At the DFT-LDA level, tetragonal H2 Li1 Ni1 (No. 123) (pressurized to 10 GPa) shows a mean atomic volume of 6.2 Å³/atom.
At the DFT (PBEsol) level, PNbS4 (I-4) (-1% biaxial strain in the (001) plane) shows a mean atomic volume of 24.4 Å³/atom.
At the MACE-MPA-0 (machine-learned potential) level, zincblende ScN shows a mean atomic volume of 14.7 Å³/atom. In the lab, ScN (Fm-3m) shows a volume of 11.46 Å³/atom (diffraction).
According to PET-MAD-S 1.6 (machine-learned potential), monoclinic ordered Si0.5Ge0.125Sn0.375 (No. 3) (uniaxially strained by +1% along [010]) has a mean atomic volume of 25.7 Å³/atom.